Relaxed structures from a DFT study of B on Ca's site in CaF2 (Fm-3m)

They can include metastable forms and reference structures, such as a clean host or a free molecule. Learned potentials proposed many of the starting structures, and made any amorphous part.

A periodic cell (BCa19F40, charge -3, atomic moments summing to 0.9 μB), relaxed in r2SCAN with forces of up to 0.22 eV/Å left:
60
Lattice="-2.7192 5.4383 8.1575 8.1575 5.4383 2.7192 -8.1575 5.4383 -2.7192" pbc="T T T"
F -8.057 5.541 -2.517
B -7.214 6.368 -1.811
Ca -5.489 5.456 -0.056
Ca -2.723 2.705 -0.027
Ca 0.005 5.423 0.001
Ca -2.701 8.211 -0.008
F -4.103 4.048 1.318
F -1.375 4.146 1.302
F -4.086 6.814 1.335
F -1.382 6.779 1.283
F 1.361 4.07 1.417
F 4.023 4.124 1.39
F 1.283 6.689 1.378
F -6.769 6.835 1.437
F 3.991 6.807 1.377
F -4.16 9.527 1.361
F -1.565 9.361 1.561
F 1.648 9.142 1.678
Ca -2.751 5.428 2.643
Ca -0.016 2.648 2.666
Ca 2.656 5.441 2.727
Ca -5.433 8.166 2.716
Ca -0.044 8.178 2.727
Ca -2.72 10.872 2.745
F -1.437 6.768 3.926
F -9.345 9.38 3.908
F -1.404 4.087 3.996
F -4.098 6.788 4.01
F 1.324 4.078 4.097
F 1.286 6.821 4.092
F 3.922 6.762 4.082
F -6.72 9.523 4.085
F -4.071 9.521 4.082
F -4.036 12.266 4.079
F -1.359 9.528 4.174
F 1.338 9.552 4.194
F -1.335 12.22 4.199
F 6.4 7.074 4.368
Ca -0.01 5.42 5.427
Ca -2.735 8.144 5.448
Ca 2.703 8.166 5.435
Ca -5.404 10.91 5.451
Ca 0.007 10.887 5.493
Ca -2.704 13.638 5.454
F -1.032 7.115 6.372
F -4.26 6.952 6.621
F 4.065 9.541 6.726
F 1.479 6.771 6.798
F 1.369 9.512 6.841
F -6.695 9.554 6.768
F -4.045 9.554 6.777
F -1.352 9.604 6.848
F -4.029 12.212 6.782
F 1.369 12.249 6.831
F -6.719 12.29 6.821
F -1.35 12.239 6.859
Ca -0.052 8.096 8.168
Ca 2.716 10.87 8.185
Ca -0.006 13.639 8.159
F 3.933 9.382 9.353

A periodic cell (BCa19F40, charge -2, atomic moments summing to 0.4 μB), relaxed in r2SCAN with forces of up to 0.17 eV/Å left:
60
Lattice="-2.7192 5.4383 8.1575 8.1575 5.4383 2.7192 -8.1575 5.4383 -2.7192" pbc="T T T"
F -8.072 5.481 -2.58
B -7.055 6.153 -2.095
F -4.017 6.865 -1.322
Ca -5.406 5.427 -0.053
Ca -2.723 2.691 -0.016
Ca 0 5.432 0.005
Ca -2.682 8.226 0.015
F -4.085 4.075 1.322
F -1.372 4.124 1.313
F -6.786 6.819 1.268
F -4.09 6.814 1.339
F -1.377 6.776 1.332
F 1.354 4.014 1.402
F 4.021 4.129 1.394
F 1.288 6.701 1.394
F 3.986 6.808 1.359
F -4.162 9.537 1.361
F -1.534 9.378 1.571
F 1.562 9.226 1.661
Ca -0.057 2.702 2.686
Ca 2.656 5.447 2.735
Ca -2.736 5.451 2.677
Ca -5.456 8.171 2.696
Ca -2.731 10.879 2.736
Ca -0.047 8.156 2.756
F -9.359 9.359 3.901
F -1.401 4.093 3.999
F -4.098 6.807 4.009
F -1.413 6.782 4.037
F 1.294 4.089 4.101
F 1.303 6.821 4.117
F 3.968 6.788 4.072
F -6.732 9.545 4.085
F -4.077 9.521 4.075
F -4.058 12.264 4.079
F -1.356 9.537 4.175
F 1.353 9.571 4.189
F -1.339 12.237 4.171
F 6.53 6.985 4.293
Ca 2.715 8.179 5.433
Ca -5.414 10.906 5.445
Ca -0.036 5.455 5.481
Ca -2.739 8.155 5.45
Ca -0.004 10.9 5.484
Ca -2.724 13.634 5.457
F -4.244 6.956 6.642
F -1.227 6.997 6.637
F 4.069 9.549 6.729
F 1.433 6.818 6.808
F -6.701 9.542 6.781
F 1.371 9.534 6.843
F -4.042 9.562 6.784
F -4.051 12.219 6.804
F 1.358 12.269 6.774
F -1.338 9.576 6.851
F -1.36 12.222 6.862
Ca 0.027 8.156 8.167
Ca 2.724 10.9 8.18
Ca -0.021 13.651 8.169
F 3.922 9.395 9.355

A periodic cell (BCa19F40, atomic moments summing to 0.5 μB), relaxed in r2SCAN with forces of up to 0.18 eV/Å left:
60
Lattice="-2.7192 5.4383 8.1575 8.1575 5.4383 2.7192 -8.1575 5.4383 -2.7192" pbc="T T T"
B -7.281 5.779 -2.241
F -4.112 4.077 -1.346
F -4.176 6.84 -1.345
Ca -2.704 2.694 -0.012
Ca -0.009 5.437 0.029
Ca -2.656 8.25 0.026
Ca -5.287 5.44 0.101
F 1.466 10.047 1.092
F -6.764 6.803 1.196
F -1.351 4.135 1.337
F -4.021 6.836 1.344
F -4.137 9.565 1.331
F 1.363 4.005 1.371
F -4.039 4.083 1.369
F 4.049 4.154 1.375
F 1.335 6.983 1.395
F -1.327 6.747 1.458
F -1.49 9.353 1.601
Ca -0.103 2.759 2.749
Ca -2.709 5.444 2.74
Ca 2.685 5.476 2.716
F 7.843 5.512 2.689
Ca -5.42 8.195 2.672
Ca -2.72 10.911 2.7
Ca -0.116 8.117 2.837
F -9.368 9.287 3.929
F -1.374 4.133 4.05
F -4.062 6.838 3.972
F 3.99 6.815 4.045
F 1.385 9.504 3.954
F -4.108 9.579 4.045
F 1.324 4.07 4.081
F 1.298 6.77 4.104
F -6.725 9.547 4.105
F -4.092 12.255 4.09
F -1.372 9.566 4.173
F -1.336 12.264 4.176
F 6.587 7.017 4.297
F -1.381 6.824 4.369
Ca 2.745 8.158 5.416
Ca -2.858 8.268 5.392
Ca 0.02 10.893 5.402
Ca 0.025 5.352 5.487
Ca -5.448 10.927 5.457
Ca -2.75 13.604 5.462
F -4.25 7.042 6.575
F 4.083 9.537 6.723
F 1.388 9.579 6.734
F 1.387 12.265 6.7
F 1.363 6.869 6.773
F -1.359 9.293 6.82
F -4.092 9.627 6.801
F -1.321 12.062 6.857
F -4.091 12.221 6.868
F -0.963 6.288 7.613
Ca 0.048 13.56 8.083
Ca 0.159 8.3 8.156
Ca 2.776 10.919 8.152
F 3.889 9.355 9.305
F 1.292 12.227 9.479

A periodic cell (BCa19F40, charge -4, atomic moments summing to 0.4 μB), relaxed in r2SCAN with forces of up to 0.13 eV/Å left:
60
Lattice="-2.7192 5.4383 8.1575 8.1575 5.4383 2.7192 -8.1575 5.4383 -2.7192" pbc="T T T"
B -7.159 5.455 -1.676
F -5.715 7.843 -0.259
Ca -2.854 2.685 -0.06
Ca -2.84 8.198 -0.067
Ca -5.412 5.443 0.023
F -1.44 4.107 1.205
F -1.441 6.769 1.2
F 1.174 4.125 1.252
F 1.178 6.771 1.251
F -4.21 9.588 1.314
F -4.05 4.113 1.4
F -4.048 6.785 1.397
F -6.907 6.714 1.542
F -1.642 9.319 1.484
F 2.454 8.49 2.462
Ca 0.098 2.516 2.607
Ca -2.68 5.449 2.645
Ca 2.572 5.437 2.632
Ca -5.51 8.156 2.594
Ca 0.104 8.372 2.613
Ca -2.709 10.882 2.646
F -9.394 9.369 3.833
F -1.4 4.071 3.928
F -1.394 6.845 3.915
F 3.945 6.742 4.042
F -4.11 6.786 3.999
F -4.083 9.493 3.967
F -6.761 9.552 4
F -4.078 12.269 3.974
F 1.23 4.105 4.059
F 1.24 6.773 4.062
F -1.405 9.565 4.133
F -1.394 12.226 4.124
F 6.515 6.995 4.191
F 1.236 9.594 4.264
Ca 2.648 8.175 5.319
Ca -5.392 10.885 5.306
Ca -0.073 5.446 5.399
Ca -2.743 8.124 5.396
Ca -2.741 13.652 5.4
Ca -0.071 10.884 5.56
F -1.25 6.95 6.542
F -4.257 6.95 6.641
F 1.39 6.802 6.735
F 4.048 9.536 6.721
F -6.614 9.579 6.661
F -4.038 9.566 6.655
F -6.632 12.159 6.68
F -4.056 12.229 6.665
F -1.393 9.515 6.827
F 1.336 9.495 6.841
F -1.406 12.242 6.818
F 1.325 12.301 6.85
Ca -2.815 10.884 8.072
Ca 2.695 10.886 8.149
Ca -0.121 7.976 8.28
Ca -0.112 13.784 8.281
F 3.915 9.408 9.369
F 1.275 9.575 9.447
F 1.268 12.17 9.457

A periodic cell (BCa19F40, charge -4, atomic moments summing to 1.2 μB), relaxed in r2SCAN with forces of up to 0.16 eV/Å left:
60
Lattice="-2.7192 5.4383 8.1575 8.1575 5.4383 2.7192 -8.1575 5.4383 -2.7192" pbc="T T T"
B -7.279 5.445 -1.756
F -5.809 7.743 -0.359
Ca -2.829 2.694 -0.057
Ca -2.818 8.193 -0.065
Ca -5.438 5.449 -0.002
F -1.453 4.121 1.187
F -1.451 6.761 1.186
F 1.168 4.134 1.275
F 3.973 6.745 1.324
F 1.172 6.764 1.272
F -4.226 9.577 1.308
F -4.074 4.096 1.38
F -4.07 6.805 1.38
F -1.688 9.275 1.539
F -6.891 6.734 1.584
F 2.358 8.59 2.365
Ca 0.084 2.509 2.63
Ca -2.696 5.449 2.63
Ca 2.569 5.439 2.641
Ca -5.491 8.158 2.642
Ca 0.089 8.38 2.635
Ca -2.718 10.882 2.665
F -9.346 9.338 3.784
F -1.385 4.067 3.897
F -1.383 6.841 3.892
F -4.105 6.78 4
F 3.93 6.755 4.031
F -4.069 9.492 3.972
F -6.748 9.559 4.006
F -4.065 12.27 3.976
F 1.25 4.084 4.054
F 1.257 6.794 4.056
F -1.381 12.219 4.144
F 6.471 7.042 4.249
F -1.392 9.566 4.15
F 1.249 9.575 4.305
Ca -5.37 10.887 5.315
Ca -0.05 5.445 5.379
Ca -2.734 8.123 5.385
Ca 2.668 8.173 5.362
Ca -2.734 13.649 5.385
Ca -0.064 10.885 5.576
F -1.2 6.979 6.503
F -4.258 6.955 6.636
F -4.01 9.561 6.649
F 1.405 6.793 6.739
F 4.054 9.543 6.719
F -6.587 9.564 6.661
F -6.599 12.18 6.68
F -4.024 12.23 6.66
F -1.378 9.512 6.847
F -1.39 12.246 6.838
F 1.334 9.482 6.883
F 1.327 12.307 6.89
Ca -2.804 10.885 8.074
Ca 2.694 10.886 8.158
Ca -0.1 7.982 8.258
Ca -0.098 13.781 8.259
F 3.911 9.397 9.36
F 1.258 9.568 9.474

A periodic cell (BCa38F78, charge -4, atomic moments summing to 0.4 μB), relaxed in r2SCAN with forces of up to 0.11 eV/Å left:
117
Lattice="-8.1575 5.4383 8.1575 -8.1575 -8.1575 5.4383 8.1575 5.4383 8.1575" pbc="T T T"
B 0.011 -0.002 1.473
F -2.425 -2.427 2.42
Ca -2.552 -0.121 2.707
F -4.124 -4.123 4.095
F -4.134 -1.329 4.135
F -4.082 1.358 4.056
F -1.358 1.34 4.247
F -1.316 -1.337 4.334
F 1.337 1.323 4.361
Ca -2.73 -2.727 5.372
Ca -5.435 0.008 5.431
Ca -2.717 2.692 5.415
Ca 2.735 2.726 5.424
Ca -5.499 -5.503 5.542
Ca -0.001 -0.007 5.536
F -6.939 -3.996 6.704
F -4.038 -4.039 6.738
F -6.66 3.941 6.664
F -6.782 -1.373 6.765
F -4.095 -1.372 6.81
F -6.796 1.307 6.768
F -4.075 1.341 6.793
F -1.335 4.038 6.778
F -4.017 4.067 6.759
F 1.318 4.071 6.815
F 4.001 4.1 6.794
F -1.39 -1.387 6.891
F -1.375 1.348 6.89
F 1.376 1.363 6.921
F -5.708 -5.713 7.876
Ca -5.474 -2.85 8.126
Ca -8.129 -0.042 8.115
Ca -5.457 2.737 8.148
Ca -8.043 -5.615 8.16
Ca -2.743 -0.034 8.187
Ca 0.004 2.696 8.203
F -9.438 1.224 9.406
F -3.948 4.034 9.433
F 3.965 4.197 9.422
F -9.534 -4.107 9.485
F -4.059 -4.062 9.532
F -9.531 -1.406 9.506
F -6.807 -1.424 9.484
F -4.11 -1.387 9.504
F -1.361 -1.372 9.516
F -6.792 1.247 9.456
F -4.083 1.331 9.514
F -1.379 1.352 9.54
F -1.313 4.084 9.517
F 1.334 4.088 9.525
F -6.833 -4.057 9.588
F 1.355 1.361 9.564
F -6.454 3.754 9.825
Ca -8.184 -2.745 10.85
Ca -5.474 0.003 10.842
Ca -2.699 -2.716 10.932
Ca -0.004 -0.017 10.945
Ca -10.865 0.075 10.856
Ca -2.753 2.74 10.86
Ca 2.798 2.749 10.868
Ca -8.267 2.87 10.853
Ca -0.01 5.473 10.874
Ca -5.597 5.559 10.879
F -1.516 -1.205 12.14
F -12.156 -1.371 12.203
F -9.495 -1.375 12.205
F -6.843 -1.353 12.199
F -4.166 -1.347 12.198
F -6.806 1.359 12.21
F -4.104 1.368 12.22
F -1.377 1.445 12.206
F 1.354 1.456 12.229
F -4.085 4.084 12.225
F -1.389 4.135 12.213
F 1.345 4.139 12.208
F -1.363 6.819 12.208
F 1.354 6.822 12.228
F -9.497 1.298 12.276
F -4.03 6.771 12.304
F -6.803 4.083 12.388
Ca -10.841 -2.749 13.544
Ca -0.033 2.76 13.549
Ca -5.485 -2.688 13.561
Ca -8.168 0.009 13.577
Ca -2.734 0.006 13.597
Ca -5.458 2.73 13.564
Ca -2.731 5.46 13.607
Ca -0.022 8.202 13.633
F -1.539 9.357 14.812
F -12.135 -1.484 14.855
F -9.516 -1.358 14.937
F -6.854 -1.35 14.942
F -4.23 -1.306 14.883
F -9.532 1.336 14.94
F -6.816 1.352 14.925
F -1.428 1.5 14.869
F -4.089 4.092 14.946
F -1.375 4.107 14.94
F -1.344 6.746 14.927
F -4.131 1.399 14.958
F -6.794 4.051 15.017
F -4.065 6.815 14.992
F -1.72 -1.002 15.282
Ca -10.982 -0.028 16.287
Ca -5.439 -0.005 16.306
Ca -8.185 2.693 16.32
Ca -2.72 2.701 16.301
Ca -5.445 5.423 16.342
Ca -2.67 8.215 16.418
F -9.539 1.351 17.613
F -6.81 1.367 17.615
F -6.824 4.066 17.649
F -4.132 6.759 17.644
F -4.089 1.357 17.666
F -4.076 4.072 17.664
Ca -5.466 2.727 19.076
F -6.625 4.255 20.255

A periodic cell (BCa38F78, charge -4, atomic moments summing to 0.4 μB), relaxed in r2SCAN:
117
Lattice="-8.1575 5.4383 8.1575 -8.1575 -8.1575 5.4383 8.1575 5.4383 8.1575" pbc="T T T"
F -1.601 -1.569 1.561
Ca -2.696 -0.002 2.712
F -4.112 -4.094 4.081
F -4.104 -1.347 4.093
F -4.102 1.362 4.072
F -1.375 -1.343 4.169
F -1.386 1.327 4.196
F 1.295 1.29 4.319
Ca -2.741 -2.727 5.403
Ca -2.745 2.711 5.446
Ca 2.703 2.712 5.38
Ca -5.457 0.029 5.477
Ca -0.059 -0.006 5.539
Ca -5.517 -5.644 5.623
F -6.626 3.886 6.591
F -6.936 -4.06 6.707
F -4.047 -4.029 6.746
F -6.815 -1.399 6.8
F -4.12 -1.367 6.802
F -1.417 -1.382 6.837
F -6.842 1.285 6.788
F -4.103 1.372 6.799
F -4.004 4.099 6.799
F -1.327 4.058 6.794
F 1.33 4.063 6.815
F 3.996 4.076 6.812
F -1.396 1.363 6.874
F 1.346 1.361 6.903
F -5.616 -5.668 8.003
Ca -8.005 -5.667 8.109
Ca -5.49 -2.859 8.139
Ca -8.186 -0.022 8.152
Ca -2.777 -0.019 8.175
Ca -0.009 2.707 8.203
Ca -5.528 2.94 8.341
B -7.101 5.435 9.261
F -6.929 1.324 9.428
F -9.545 -4.119 9.516
F -9.547 -1.41 9.526
F -6.82 -1.374 9.505
F -4.133 -1.377 9.513
F -1.384 -1.361 9.49
F -9.575 1.261 9.482
F -4.065 1.311 9.466
F -1.388 1.362 9.541
F -3.871 4.148 9.468
F -1.301 4.079 9.535
F 1.337 4.084 9.54
F 3.975 4.093 9.517
F -6.871 -4.049 9.58
F -4.062 -4.037 9.568
F 1.337 1.36 9.553
F -5.614 2.96 10.722
Ca -5.493 0.099 10.839
Ca -7.999 2.945 10.816
Ca -8.176 -2.735 10.859
Ca -2.711 -2.702 10.929
Ca -10.894 0.025 10.887
Ca -0.028 -0.012 10.936
Ca -2.832 2.717 10.88
Ca 2.7 2.71 10.916
Ca -0.01 5.463 10.894
Ca -5.358 5.434 10.977
F -1.502 -1.229 12.14
F -12.163 -1.366 12.247
F -6.839 -1.365 12.22
F -4.169 -1.358 12.223
F -9.491 -1.347 12.215
F -9.538 1.38 12.217
F -1.411 1.429 12.229
F 1.306 1.449 12.237
F -1.359 4.121 12.236
F 1.351 4.132 12.247
F -1.35 6.816 12.24
F 1.352 6.821 12.232
F -6.871 1.312 12.271
F -4.081 1.306 12.271
F -3.974 4.097 12.372
F -3.98 6.776 12.368
F -6.865 4.149 12.463
Ca -5.462 2.719 13.514
Ca -10.81 -2.717 13.56
Ca -5.477 -2.714 13.581
Ca -8.188 0.023 13.582
Ca -2.713 -0.025 13.612
Ca -0.048 2.724 13.576
Ca -0.019 8.192 13.638
Ca -2.694 5.447 13.665
F -1.517 9.39 14.837
F -12.032 -1.429 14.915
F -4.185 -1.371 14.944
F -6.83 -1.349 14.946
F -9.541 1.349 14.937
F -6.82 1.362 14.93
F -1.414 1.432 14.931
F -9.465 -1.345 14.962
F -4.128 1.365 14.961
F -6.812 4.064 15.023
F -4.098 4.064 15.004
F -1.38 4.075 14.975
F -4.108 6.787 15.003
F -1.372 6.765 14.97
F -1.604 -1.155 15.17
Ca -10.979 0.004 16.324
Ca -5.462 0.009 16.31
Ca -8.188 2.706 16.316
Ca -2.731 2.672 16.325
Ca -2.718 8.18 16.332
Ca -5.455 5.42 16.355
F -9.54 1.363 17.624
F -6.829 1.37 17.599
F -6.843 4.068 17.64
F -4.111 1.355 17.682
F -4.088 4.071 17.693
F -4.12 6.801 17.699
Ca -5.474 2.732 19.098
F -6.626 4.294 20.203

A periodic cell (BCa38F78, atomic moments summing to 0.5 μB), relaxed in r2SCAN:
117
Lattice="-8.1575 5.4383 8.1575 -8.1575 -8.1575 5.4383 8.1575 5.4383 8.1575" pbc="T T T"
F -1.521 -1.563 1.573
Ca -2.714 -0.009 2.698
F 1.397 1.375 3.963
F -4.048 -4.036 4.066
F -4.08 -1.371 4.079
F -4.07 1.346 4.079
F -1.324 -1.346 4.159
F -1.321 1.351 4.171
Ca -5.277 -5.32 5.434
Ca -2.687 -2.68 5.444
Ca -5.44 -0.031 5.422
Ca 0.015 0.006 5.449
Ca -2.704 2.691 5.445
Ca 2.725 2.744 5.46
F -6.644 3.88 6.646
F -6.76 -4.251 6.803
F -4.033 -4.039 6.818
F -6.788 -1.458 6.807
F -4.079 -1.363 6.802
F -1.339 -1.346 6.8
F -6.769 1.247 6.822
F -4.066 1.343 6.779
F -1.348 1.357 6.828
F 1.368 1.363 6.765
F -4.008 4.079 6.825
F -1.362 4.092 6.808
F 1.322 4.08 6.792
F 3.993 4.096 6.815
Ca -5.4 2.686 8.087
Ca -0.013 2.741 8.143
Ca -8.243 -5.411 8.195
Ca -5.431 -2.721 8.194
Ca -8.147 -0.013 8.166
Ca -2.73 -0.011 8.154
Ca -2.734 5.445 8.169
B -7.293 5.759 8.65
F -6.691 4.588 9.266
F -1.345 -1.344 9.431
F -9.536 -4.078 9.54
F -6.82 -4.052 9.529
F -4.088 -4.08 9.526
F -9.518 -1.395 9.523
F -4.088 -1.351 9.524
F -6.789 -1.305 9.531
F -9.493 1.267 9.536
F -4.083 1.361 9.506
F -1.401 1.404 9.498
F 1.331 1.372 9.486
F -6.788 1.548 9.536
F -1.396 4.096 9.521
F 1.312 4.077 9.527
F 4.003 4.08 9.509
F -4.123 4.075 9.563
Ca -10.877 -0.019 10.846
Ca -0.121 0.069 10.811
Ca 2.719 2.719 10.848
Ca -8.168 -2.704 10.891
Ca -2.708 -2.709 10.919
Ca -5.439 0.027 10.894
Ca -8.248 2.686 10.926
Ca -2.727 2.729 10.892
Ca -0.022 5.436 10.89
Ca -5.303 5.435 11.021
F -1.533 -1.121 12.025
F -9.546 -1.362 12.248
F -12.244 -1.324 12.214
F -6.842 -1.343 12.235
F -4.159 -1.346 12.245
F 1.379 1.167 12.218
F -9.544 1.343 12.246
F -4.09 1.382 12.241
F -1.349 1.459 12.232
F 1.357 4.003 12.232
F -6.766 4.072 12.158
F -1.355 6.805 12.247
F 1.358 6.761 12.243
F -6.821 1.362 12.252
F -4.043 4.077 12.299
F -1.354 4.106 12.254
F -4.036 6.811 12.29
F -14.578 -1.867 13.067
Ca -5.478 -2.711 13.595
F -0.325 -2.67 13.587
Ca -8.18 -0.002 13.607
Ca -2.72 -0.022 13.6
Ca -5.436 2.696 13.618
Ca 0.002 2.694 13.605
Ca -0.01 8.162 13.62
Ca -2.677 5.448 13.656
F -1.565 9.312 14.749
F -4.17 -1.374 14.945
F -9.505 1.372 14.946
F -6.795 1.356 14.941
F -9.588 -1.35 14.971
F -6.867 -1.358 14.966
F -12.346 -1.333 15
F -4.084 1.36 14.969
F -1.34 1.434 14.96
F -6.778 4.087 14.993
F -4.08 4.08 14.975
F -1.34 4.069 14.969
F -1.329 6.732 14.994
F -4.083 6.793 14.976
F -1.577 -1.134 15.188
Ca -5.447 -0.029 16.316
Ca -8.145 2.718 16.323
Ca -2.722 2.712 16.314
Ca -5.428 5.445 16.343
Ca -2.697 8.188 16.319
Ca -10.847 0.036 16.359
F -9.496 1.392 17.617
F -6.782 1.367 17.615
F -4.068 1.324 17.686
F -4.092 4.043 17.667
F -4.089 6.782 17.689
F -6.788 4.09 17.907
Ca -5.398 2.62 19.038

A periodic cell (BCa19F40, charge -4, atomic moments summing to 0.4 μB), relaxed in r2SCAN:
60
Lattice="-2.7192 5.4383 8.1575 8.1575 5.4383 2.7192 -8.1575 5.4383 -2.7192" pbc="T T T"
F -4.032 4.178 -1.287
F -4.033 6.818 -1.29
F -6.699 6.883 -1.209
Ca -2.779 2.664 -0.016
Ca -5.509 5.415 0.007
Ca -0.032 5.406 0.12
Ca -2.748 8.175 0.078
F -1.452 4.058 1.317
F -4.172 6.786 1.327
F -4.161 4.019 1.35
F -6.82 6.727 1.449
F -1.465 6.755 1.378
F -4.189 9.485 1.444
F 1.28 4.04 1.467
F 3.977 4.156 1.477
F 1.164 6.693 1.551
F 3.745 6.87 1.554
F 1.513 9.281 1.618
F -1.517 9.382 1.564
Ca -2.786 5.403 2.688
Ca -0.052 2.605 2.768
Ca 2.607 5.437 2.817
Ca -5.598 8.161 2.834
Ca -0.058 8.171 2.812
Ca -2.727 10.835 2.777
F -8.409 8.394 3.051
F -1.431 4.048 3.861
F -4.109 6.769 3.871
F -1.406 6.737 3.99
F 1.332 4.065 4.085
F -4.071 9.496 4.104
F -1.382 12.106 4.149
F 3.98 6.741 4.186
F 1.279 6.783 4.233
F 6.59 6.9 4.23
F 1.301 9.523 4.237
F -6.705 9.657 4.225
F -4.005 12.242 4.157
F -1.395 9.46 4.261
Ca -0.177 5.276 5.499
Ca -2.817 7.938 5.535
Ca 2.679 8.124 5.535
Ca -5.329 10.876 5.542
Ca -2.586 13.684 5.537
Ca -0.054 10.906 5.598
F -5.032 7.624 6.016
F -0.982 7.099 6.564
F 4.056 9.49 6.723
B -2.625 5.321 6.751
F 1.384 9.512 6.907
F -3.944 9.571 6.883
F 1.359 12.145 6.941
F -4.046 12.175 6.906
F 1.508 6.814 6.96
F -1.317 9.579 6.977
F -1.441 12.171 7.041
Ca -0.027 13.677 8.13
Ca 0.016 8.149 8.246
Ca 2.878 10.904 8.23
F 3.768 9.164 9.31

A periodic cell (BCa19F40, net moment 1 μB), relaxed in HSE06 with forces of up to 0.11 eV/Å left:
60
Lattice="-2.7192 5.4383 8.1575 8.1575 5.4383 2.7192 -8.1575 5.4383 -2.7192" pbc="T T T"
B -7.279 5.778 -2.242
F -4.112 4.078 -1.348
F -4.185 6.846 -1.347
Ca -2.702 2.696 -0.017
Ca -0.015 5.433 0.034
Ca -2.653 8.256 0.032
Ca -5.279 5.445 0.1
F 1.469 10.061 1.09
F -6.76 6.801 1.181
F -1.349 4.137 1.336
F -4.022 6.832 1.339
F -4.136 9.571 1.327
F 1.363 4.005 1.375
F -4.044 4.09 1.365
F 4.044 4.161 1.369
F 1.333 6.997 1.393
F -1.325 6.742 1.479
F -1.505 9.336 1.619
Ca -0.1 2.751 2.744
Ca -2.712 5.44 2.738
Ca 2.683 5.482 2.714
F 7.85 5.516 2.702
Ca -5.415 8.196 2.662
Ca -2.715 10.914 2.705
Ca -0.118 8.109 2.852
F -9.351 9.266 3.913
F 1.386 9.502 3.94
F -1.372 4.132 4.036
F -4.059 6.842 3.965
F 3.984 6.813 4.042
F -4.1 9.575 4.047
F 1.324 4.071 4.087
F 1.298 6.765 4.102
F -6.719 9.547 4.099
F -4.093 12.26 4.093
F -1.366 9.564 4.182
F -1.331 12.266 4.185
F 6.569 7.028 4.309
F -1.381 6.821 4.391
Ca 2.742 8.156 5.415
Ca -2.86 8.271 5.391
Ca 0.016 10.889 5.401
Ca 0.034 5.341 5.478
Ca -5.449 10.931 5.456
Ca -2.751 13.605 5.467
F -4.257 7.049 6.564
F 4.084 9.542 6.718
F 1.38 9.58 6.736
F 1.384 12.272 6.687
F 1.361 6.875 6.774
F -1.364 9.266 6.828
F -4.091 9.633 6.794
F -1.321 12.041 6.868
F -4.093 12.223 6.876
F -0.972 6.301 7.627
Ca 2.782 10.922 8.149
Ca 0.059 13.546 8.076
Ca 0.161 8.311 8.161
F 3.878 9.349 9.297
F 1.295 12.225 9.476

A periodic cell (BCa19F40, charge -4, net moment 1 μB), relaxed in HSE06:
60
Lattice="-2.7192 5.4383 8.1575 8.1575 5.4383 2.7192 -8.1575 5.4383 -2.7192" pbc="T T T"
B -7.166 5.452 -1.679
F -5.748 7.809 -0.286
Ca -2.836 2.683 -0.06
Ca -2.828 8.203 -0.066
Ca -5.403 5.443 0.032
F -1.446 4.12 1.191
F 1.164 4.121 1.249
F -1.446 6.763 1.189
F 1.167 6.774 1.249
F -4.219 9.583 1.309
F -4.054 4.109 1.396
F -4.053 6.788 1.394
F -1.65 9.32 1.49
F -6.913 6.724 1.567
F 2.417 8.526 2.433
Ca 0.098 2.5 2.604
Ca -2.68 5.448 2.637
Ca 2.563 5.439 2.633
Ca -5.511 8.16 2.604
Ca 0.102 8.388 2.609
Ca -2.709 10.883 2.648
F -9.385 9.361 3.822
F -1.41 4.076 3.921
F -1.405 6.834 3.91
F 3.936 6.748 4.034
F -4.109 6.784 4
F -4.077 9.498 3.966
F -6.755 9.556 4.005
F -4.074 12.264 3.972
F 1.227 4.105 4.061
F 1.234 6.775 4.064
F -1.4 9.561 4.131
F -1.391 12.225 4.125
F 6.501 7.006 4.207
F 1.233 9.586 4.291
Ca 2.648 8.17 5.329
Ca -5.377 10.884 5.309
Ca -0.074 5.445 5.401
Ca -2.74 8.123 5.394
Ca -2.74 13.65 5.399
Ca -0.073 10.884 5.569
F -1.232 6.966 6.531
F -4.261 6.95 6.634
F -4.017 9.565 6.65
F 1.399 6.792 6.736
F 4.049 9.539 6.721
F -6.592 9.571 6.659
F -6.61 12.171 6.672
F -4.033 12.223 6.659
F -1.389 9.524 6.823
F -1.401 12.236 6.816
F 1.336 9.494 6.86
F 1.327 12.295 6.864
Ca -2.809 10.885 8.069
Ca 2.692 10.885 8.155
Ca -0.117 7.968 8.284
Ca -0.112 13.796 8.286
F 3.903 9.396 9.357
F 1.27 9.577 9.466
F 1.266 12.172 9.473

A periodic cell (BCa19F40, charge -4, net moment 3 μB), relaxed in HSE06:
60
Lattice="-2.7192 5.4383 8.1575 8.1575 5.4383 2.7192 -8.1575 5.4383 -2.7192" pbc="T T T"
B -7.259 5.442 -1.737
F -5.819 7.734 -0.366
Ca -2.822 2.69 -0.058
Ca -2.813 8.197 -0.064
Ca -5.424 5.449 0.017
F -1.455 4.13 1.178
F -1.453 6.754 1.178
F 1.159 4.129 1.265
F 3.977 6.742 1.331
F 1.162 6.768 1.262
F -4.234 9.58 1.303
F -4.068 4.095 1.386
F -4.064 6.805 1.386
F -1.684 9.279 1.534
F -6.9 6.739 1.595
F 2.347 8.598 2.357
Ca 0.081 2.508 2.631
Ca -2.69 5.448 2.623
Ca 2.557 5.441 2.635
Ca -5.497 8.163 2.63
Ca 0.085 8.382 2.633
Ca -2.707 10.883 2.651
F -9.348 9.336 3.789
F -1.402 4.073 3.901
F -1.399 6.833 3.896
F -4.105 6.782 4
F 3.923 6.754 4.027
F -4.067 9.497 3.968
F -6.739 9.558 4.005
F -4.064 12.267 3.972
F 1.238 4.095 4.058
F 1.243 6.786 4.06
F -1.386 12.22 4.149
F 6.475 7.042 4.247
F -1.395 9.562 4.153
F 1.242 9.574 4.314
Ca -5.368 10.885 5.318
Ca -0.06 5.444 5.393
Ca -2.733 8.123 5.398
Ca 2.661 8.17 5.35
Ca -2.734 13.649 5.399
Ca -0.064 10.884 5.573
F -1.198 6.984 6.507
F -4.266 6.958 6.629
F -4.003 9.565 6.647
F 1.416 6.79 6.735
F 4.054 9.543 6.719
F -6.579 9.564 6.659
F -6.589 12.183 6.673
F -4.016 12.221 6.655
F -1.372 9.523 6.841
F -1.382 12.236 6.835
F 1.342 9.489 6.883
F 1.336 12.298 6.888
Ca -2.8 10.884 8.073
Ca 2.696 10.886 8.171
Ca -0.094 7.981 8.259
Ca -0.093 13.784 8.262
F 3.898 9.387 9.351
F 1.261 9.573 9.483
